Calculations on tetragonal Al1 Mg3 Sc4 (P4/mmm, No. 123) with PBEsol yield a bulk modulus B0 of 57 GPa.

Calculations on tetragonal Au1 P1 Pt5 (P4/mmm, No. 123) with PBEsol yield a cell volume per atom of 15 Å3/atom.

With r²SCAN, we obtain for Nb2WMoO8 (Cmmm) a longitudinal acoustic velocity (polycrystalline average) of 7.197 km s⁻¹, a S-wave velocity of the polycrystalline material of 3.620 km s⁻¹ and an elastic Debye temperature θD of 534.2 K.

Calculations on tetragonal lead dioxide (I4_1/amd, No. 141) ((100)-plane biaxial strain: +2%) with MACE-MPA-0 (machine-learned potential) yield a cell volume per atom of 17 Å3/atom. Measurements on unstrained PbO2 (P42/mnm) find a volume of 13.88 Å³/atom (diffraction).